Benchmark for Fe3(HPO4)4·4H2O (P21/c)

Volume: calculated: r²SCAN+U 9.42 Å³/atom | measured: 9.61 Å³/atom (diffraction)